trigonal PbCdS₂ (P3m1, No. 156) | DFT-LDA | heat of formation: -0.48 eV per atom
monoclinic Ti₅Cr₂N₇ (C2/m, No. 12), C2/m ordering, 33% unlike pairs | DFT (PBE) | calculated E_g: 0.00 eV
tetragonal CsNi₄F₁₃ (I4̄, No. 82) | PBE+U | heat of formation: -1.88 eV per atom
cubic gold (Im3̄m, No. 229) | DFT (PBEsol) | electronic density of states near the Fermi level (within about 0.2 eV): 0.295 states/eV per atom | ⟨v_F⟩: 13.63 10⁵ m/s
Sc2GaAl3N6 (Cm) | PBE0 | calculated E_g: 4.97 eV
monoclinic hexavanadium tridecaoxide (C2/m, No. 12), -0.5% equibiaxial strain in (001) | DFT (PBE) | net magnetic moment μ: 0.21 μB/atom
cubic perovskite rubidium cadmium fluoride | SevenNet-0 (machine-learned potential) | volume: 18.3 A^3/atom
rhombohedral Pt₃CuAl₄ (R3, No. 146) | vdW-DF2 | electronic density of states near the Fermi level (within about 0.2 eV): 0.247 states/eV per atom
tetragonal ordered Sc₀.₅In₀.₅N (P4/mmm, No. 123) | DFT (PBE) | Hill-averaged shear modulus G_H: 111.5 GPa | aggregate Young's modulus Y (VRH): 276.6 GPa | elastic tensor component C11: 354.2 GPa | elastic tensor component C12: 66.81 GPa | elastic tensor component C13: 120.1 GPa
hexagonal Mg₇Li (P6̄m2, No. 187) | PET-MAD-S 1.6 (machine-learned potential) | volume: 22.2 A^3/atom
monoclinic KFeSe₂ (C2/c, No. 15), -1.5% equibiaxial strain in (001) | DFT (PBE) (remark: not the ground state) | longest center-to-vertex distance in the K coordination polyhedron: 3.529 angstrom | ε_zz (z normal to the (001) plane): 0.649 %
B2 CeMg | DFT-LDA | volume: 26.1 A^3/atom; vs lab value: volume 29.61 Å³/atom (diffraction)